{"formula": "NiHf2N2", "sg": "I4/mmm, No. 139", "xc": "r2SCAN meta-GGA", "modulus of elasticity in shear [GPa]": 152, "E [GPa]": 381}
{"formula": "orthorhombic MnCoGe", "xc": "r2SCAN meta-GGA", "modulus of elasticity in shear [GPa]": 65, "E [GPa]": 170}
{"formula": "Hf3Ni4Si4", "sg": "Immm", "xc": "DFT (PBE)", "modulus of elasticity in shear [GPa]": 110, "E [GPa]": 273}
{"formula": "c-Zr3N4", "sg": "I-43d", "xc": "r2SCAN meta-GGA", "modulus of elasticity in shear [GPa]": 110, "E [GPa]": 277, "observed": "Zr3N4 (Pnma): Young's modulus = 171.5 GPa (film, mean of five paired hardness and modulus readings)"}
{"formula": "NbGa5", "sg": "I4/mmm, No. 139", "xc": "DFT (PBE)", "modulus of elasticity in shear [GPa]": 56, "E [GPa]": 141}
{"formula": "LiSiBO4", "sg": "I-4, No. 82", "xc": "r2SCAN meta-GGA", "modulus of elasticity in shear [GPa]": 76.8, "E [GPa]": 184}
{"formula": "Eu3Ge5", "sg": "P-62m, No. 189", "xc": "r2SCAN+rVV10", "modulus of elasticity in shear [GPa]": 41, "E [GPa]": 97}
{"formula": "CeCu3Cr4O12", "sg": "Im-3, No. 204", "xc": "r2SCAN+U", "modulus of elasticity in shear [GPa]": 116, "E [GPa]": 297}
{"formula": "BaVO3", "sg": "Pm-3m, No. 221", "xc": "r2SCAN meta-GGA", "modulus of elasticity in shear [GPa]": 109, "E [GPa]": 273}
{"formula": "Rb3LuBr6", "sg": "P2_1/c, No. 14", "xc": "r2SCAN+rVV10", "modulus of elasticity in shear [GPa]": 5, "E [GPa]": 14}
{"formula": "AgSbTe2", "sg": "Fd-3m", "xc": "r2SCAN meta-GGA", "modulus of elasticity in shear [GPa]": 21, "E [GPa]": 55}
{"formula": "TaMnCo2B6", "sg": "Amm2, No. 38", "case": "no spin", "xc": "r2SCAN meta-GGA", "modulus of elasticity in shear [GPa]": 162, "E [GPa]": 413}
{"formula": "WCoSi", "sg": "Cmcm", "xc": "r2SCAN meta-GGA", "modulus of elasticity in shear [GPa]": 186, "E [GPa]": 464}
{"formula": "VCo2B4", "sg": "P4_2/mmc, No. 131", "xc": "r2SCAN meta-GGA", "modulus of elasticity in shear [GPa]": 212, "E [GPa]": 518}
{"formula": "orthorhombic LaScO3", "sg": "Pnma, No. 62", "xc": "DFT (PBE)", "modulus of elasticity in shear [GPa]": 79, "E [GPa]": 202}
{"formula": "Nb3Be2", "sg": "P4/mbm, No. 127", "xc": "r2SCAN meta-GGA", "modulus of elasticity in shear [GPa]": 77.3, "E [GPa]": 201}
{"formula": "YbBeSi", "sg": "P6_3/mmc, No. 194", "xc": "r2SCAN meta-GGA", "modulus of elasticity in shear [GPa]": 71, "E [GPa]": 162}
{"formula": "Gd2Ga3Ge", "sg": "P-6m2, No. 187", "xc": "r2SCAN meta-GGA", "modulus of elasticity in shear [GPa]": 55, "E [GPa]": 135}
{"formula": "BiThTe", "sg": "P4/nmm", "xc": "r2SCAN+rVV10", "modulus of elasticity in shear [GPa]": 32, "E [GPa]": 83}
{"formula": "CsReON2", "sg": "Pbcm, No. 57", "xc": "r2SCAN meta-GGA", "modulus of elasticity in shear [GPa]": 12, "E [GPa]": 31}
{"formula": "orthorhombic IrSi", "xc": "DFT (PBE)", "modulus of elasticity in shear [GPa]": 83.7, "E [GPa]": 222}
{"formula": "cubic double perovskite Sr2NiWO6", "xc": "r2SCAN+U", "modulus of elasticity in shear [GPa]": 84, "E [GPa]": 215}
{"formula": "Hf2MoGe2", "sg": "P4/mbm", "xc": "r2SCAN meta-GGA", "modulus of elasticity in shear [GPa]": 99, "E [GPa]": 250}
{"formula": "V3AlC", "sg": "Pm-3m, No. 221", "xc": "r2SCAN meta-GGA", "modulus of elasticity in shear [GPa]": 103, "E [GPa]": 257}
{"formula": "KRh2As2", "sg": "I4/mmm, No. 139", "xc": "r2SCAN meta-GGA", "modulus of elasticity in shear [GPa]": 32, "E [GPa]": 80}
{"formula": "Mn2CrO6", "sg": "P4_2/mnm, No. 136", "xc": "DFT (PBE)", "modulus of elasticity in shear [GPa]": 111, "E [GPa]": 285}
{"formula": "NaInF4", "sg": "P3, No. 143", "xc": "r2SCAN meta-GGA", "modulus of elasticity in shear [GPa]": 42.4, "E [GPa]": 111}
{"formula": "Zr3Pt2CuAl3", "sg": "P-62m", "xc": "r2SCAN meta-GGA", "modulus of elasticity in shear [GPa]": 57, "E [GPa]": 153}
{"formula": "CrCoSiP", "sg": "P21", "case": "no spin", "xc": "r2SCAN meta-GGA", "modulus of elasticity in shear [GPa]": 113, "E [GPa]": 283}
{"formula": "MgPd2Sn", "sg": "Fm-3m, No. 225", "xc": "DFT (PBE)", "modulus of elasticity in shear [GPa]": 35, "E [GPa]": 96}
{"formula": "Ca2Be3SiAs2", "sg": "P6_3/mmc, No. 194", "xc": "r2SCAN meta-GGA", "modulus of elasticity in shear [GPa]": 56, "E [GPa]": 133}
{"formula": "NiAuPbSn", "sg": "P3m1, No. 156", "xc": "r2SCAN meta-GGA", "modulus of elasticity in shear [GPa]": 31, "E [GPa]": 83}